Simulation summary

With r²SCAN, we obtain for a (0 0 1) slab of BaPtZn2 [Cmcm] a vacuum work function of 3.42 eV.
Calculations on K2Cd3GeAs4 [P-3m1] with Meep, on r2SCAN yield an image contrast of the mask's dense lines of 93.1 % and a reticle-induced offset in best focus between two pitches of 12.0 nm.
Calculations on betaII-Li2FeSiO4 with r2SCAN+U, for one domain at 0 K yield an abs(d33) of 11.1 pC/N.
Calculations on Tm3Cu4Si4 [Immm] with r²SCAN yield a B0 of 121 GPa.
With r²SCAN, we obtain for FeCoP [Pnma] a computed bandgap of 0.00 eV.
Calculations on a (2 1 1) slab of CuAl2-type Fe2B with r²SCAN yield a vacuum work function of 4.71 eV. Experiment gives Fe2B (I4/mcm) a work function of 3.3 eV.
With r2SCAN+rVV10, we obtain for Sr2Ca2As2O [I4/mmm] a ΔHf of -2.01 eV atom⁻¹.
Calculations on DyICl2 [Cmcm] with HSE06 (remark: 4f levels left out) yield a computed bandgap of 3.45 eV.
With HSE06, we obtain for KAgZrTe3 [Cmcm] a computed minimum direct band gap of 0.27 eV.
With r²SCAN, we obtain for Hf2ZrN4 [C2/m] a shear modulus of elasticity of 124 GPa and a Young's modulus E of 309 GPa.
Calculations on Tb(CN2)F [Cmcm] with r²SCAN (remark: 4f moments left out) yield a magnetic moment of 0.00 μB/atom.
Calculations on AgInTe2 [I-42d] with r²SCAN yield a mean atomic volume of 34.1 Å³ per atom. When it is measured, the volume is 33.02 Å³/atom (diffraction).
Calculations on SrLaO2Br [Cmcm] with HSE06 yield a computed bandgap of 4.26 eV.
Calculations on perovskite CaMoO3 with r2SCAN+U (remark: without LO-TO splitting) yield a highest-frequency Γ mode without LO–TO splitting of 782 1/cm.
With HSE06, we obtain for Mn3Ga2O8 [C2/m] a frequency of the highest optical mode at Γ calculated with the HSE06 hybrid functional, neglecting LO–TO splitting of 782 1/cm, a HSE06 integrated intensity of the strongest infrared band of 2595 km/mol per formula unit, a HSE06 total integrated infrared absorption intensity per unit volume of 75.32 km/mol per Å³, a HSE06 IR intensity ratio I_max/ΣI of 24 % and a wavenumber of the most intense infrared band calculated with HSE06 of 510 1/cm.
With a learned potential, quasi-harmonic to first order, on a structure that the potential relaxed and DFT didn't, we obtain for Y3HfN4 [C2/m] an average linear thermal expansion coefficient at 300 K (machine-learning potential) of 7.0 ppm/K, a mean linear thermal expansion coefficient from 300 to 1000 K predicted by a machine-learning potential of 8.0 ppm/K, a MLIP-predicted mode-averaged Gruneisen parameter at T = 300 K of 1.67 and a thermal pressure coefficient at 300 K from a machine-learning potential of 4.09 MPa/K.